Task: estimate the PBE result for BaY4In5 (space group P4/mmm).
Answer: atomic volume 29 Å³ per atom

In the lab, MoAlB (Cmcm) shows a volume of 11.61 Å³/atom (diffraction).
Q: What does PBE give for MoAlB MAB phase (space group Cmcm)?
A: The atomic volume is 12 Å³ per atom.

Q: What does r2SCAN+rVV10 give for SnSiS4 (space group C2/m)?
A: The atomic volume is 23 Å³ per atom.

In experiments on Na2MgPb (P63/mmc), the volume is 28.75 Å³/atom (293 K, diffraction).
Task: estimate the r2SCAN result for α-Na2MgPb.
Answer: atomic volume 28 Å³ per atom

Q: What does r2SCAN give for ZrIr5AuAl3 (space group P4/mmm)?
A: The atomic volume is 15 Å³ per atom.

As measured, Li2SnS3 (C2/c) has a volume of 18.06 Å³/atom (296 K, diffraction).
Q: What does r2SCAN+rVV10 give for Li2SnS3 (space group Imm2)?
A: The atomic volume is 22 Å³ per atom.

In experiments on BaNiN (Pnma), the volume is 19.89 Å³/atom (diffraction).
Task: estimate the r2SCAN+rVV10 result for BaNiN (space group P42/mmc).
Answer: atomic volume 18 Å³ per atom

Q: What does r2SCAN give for AcPtIn (space group P-62m)?
A: The atomic volume is 26 Å³ per atom.

Task: estimate the r2SCAN result for ScHfF7 (space group P42nm).
Answer: atomic volume 14 Å³ per atom

Q: What does r2SCAN give for Na4CO4 (space group P-1)?
A: The atomic volume is 11 Å³ per atom.

Q: What does r2SCAN give for Ba3SnH5 (space group R-3m)?
A: The atomic volume is 24 Å³ per atom.

When Cu2As (P4/nmm) is measured, the volume is 14.21 Å³/atom (diffraction).
Task: estimate the r2SCAN result for Cu2As (space group P4/nmm).
Answer: atomic volume 14 Å³ per atom

Experiment gives ZnAl2Se4 (I-4) a volume of 23.58 Å³/atom (diffraction).
Task: estimate the r2SCAN result for ZnAl2Se4 (space group I-4).
Answer: atomic volume 24 Å³ per atom

Task: estimate the r2SCAN+rVV10 result for CdZnO2 (space group I-42d).
Answer: atomic volume 14 Å³ per atom

Q: What does r2SCAN+rVV10 give for NbO2Br (space group Pmn21)?
A: The atomic volume is 21 Å³ per atom.

Task: estimate the vdW-DF-cx result for CaGeCl4 (space group P2/c).
Answer: atomic volume 26 Å³ per atom